First-principles data

As measured, undoped MgSiO3 (enstatite, Pbca) has a band gap of 8.8 eV (300 K, normal-incidence specular reflectance). DFT (PBEsol) gives Ru substituting for Mg in akimotoite (MgSiO3) (R-3) (1 in 14) (remark: doubtful) a calculated widest gap near the Fermi level of 2.821 eV. r²SCAN50 predicts that a neutral vacant Al site (site 1 of 3) in InGa3Al3N7 (R3m, #160) (calculated in a cell of 42 atoms) (remark: doubtful) has a calculated widest gap near the Fermi level of 3.000 eV. B3LYP gives a N-on-O substitution (site 1 of 2) in Na3Ca2TaO6 (Fddd, #70) (on 1 of 12 sublattice sites) a calculated widest gap near the Fermi level of 2.596 eV, a calculated gap between filled and empty levels of 2.595 eV, a net spin moment of the cell of 1 μB and a largest spin moment on one atom of 0.701 μB. HSE06 hybrid DFT predicts that CaCoC2O6 (R-3, #148) has a calculated widest gap near the Fermi level of 4.479 eV, a calculated gap between filled and empty levels of 4.479 eV and a largest spin moment on one atom of 2.724 μB. HSE06 hybrid DFT gives Y2Sc3In3N8 (Cmm2) a calculated widest gap near the Fermi level of 2.452 eV and a calculated gap between filled and empty levels of 2.452 eV. DFT (PBEsol) predicts that a neutral vacant Se site (site 3 of 4) in HgZnSe2 (P1, #1) (calculated in a cell of 32 atoms) has a calculated widest gap near the Fermi level of 0.849 eV and a calculated gap between filled and empty levels of 0.849 eV. optB88-vdW predicts that a neutral Cl interstitial in Ti2Cl3Br3 (P-62m) (24-atom cell) has a calculated widest gap near the Fermi level of 0.370 eV and a calculated gap between filled and empty levels of 0.000 eV. DFT-LDA predicts that ZnAl4O7 (C2/c, #15) has a calculated widest gap near the Fermi level of 3.885 eV and a calculated gap between filled and empty levels of 3.885 eV. In the lab, undoped Mo3Se4 (Chevrel phase, R-3) shows a band gap of 0 eV (a metal, no gap). HISS gives a C-on-Se substitution (3-fold site) in Mo3Se4 (R-3, #148) (on 1 of 16 sublattice sites) a calculated widest gap near the Fermi level of 1.018 eV and a calculated gap between filled and empty levels of 0.300 eV. B3LYP gives a Pb-on-Sb substitution in rubidium pentafluoroantimonate (Cmcm, #63) (on 1 of 4 sublattice sites) a calculated widest gap near the Fermi level of 4.385 eV, a calculated gap between filled and empty levels of 1.951 eV, a net spin moment of the cell of 1 μB and a largest spin moment on one atom of 0.178 μB. HSE06 hybrid DFT gives a neutral vacant Te site (site 3 of 3) in Mo2STe3 (P3m1, #156) (calculated in a cell of 24 atoms) a calculated widest gap near the Fermi level of 0.522 eV and a calculated gap between filled and empty levels of 0.522 eV. Experimentally, undoped ZnSe (wurtzite, P63mc) has a band gap of 2.8 eV. DFT (PBEsol) predicts that a Ge-on-Se substitution in hexagonal zinc selenide (on 1 of 18 sublattice sites) (remark: doubtful) has a calculated widest gap near the Fermi level of 0.653 eV. When KGdS2 (R-3m) is measured, the band gap is 3.76 eV (doped, band edge in photoluminescence excitation). DD-RSH-CAM gives KGdS2 (R-3m, #166) (remark: doubtful: the k-points may have missed a band edge, or a crossing of bands) a calculated widest gap near the Fermi level of 3.565 eV and a calculated gap between filled and empty levels of 3.565 eV. HSE06+D3(BJ) predicts that Cl substituting for S (site 4 of 6) in ScSb3S6 (P21/m) (1 in 24) has a calculated widest gap near the Fermi level of 1.152 eV and a calculated gap between filled and empty levels of 0.000 eV. HSE06+D3 predicts that Pt substituting for S in beta-SO3 (P21/c) (12.5% Pt) has a calculated widest gap near the Fermi level of 2.307 eV, a calculated gap between filled and empty levels of 2.307 eV, a net spin moment of the cell of 2 μB and a largest spin moment on one atom of 0.608 μB. DFT (PBEsol) gives a neutral Be vacancy (4-fold site) in NaBe4As3 (R-3m) (32-atom cell) a calculated widest gap near the Fermi level of 0.489 eV and a calculated gap between filled and empty levels of 0.000 eV.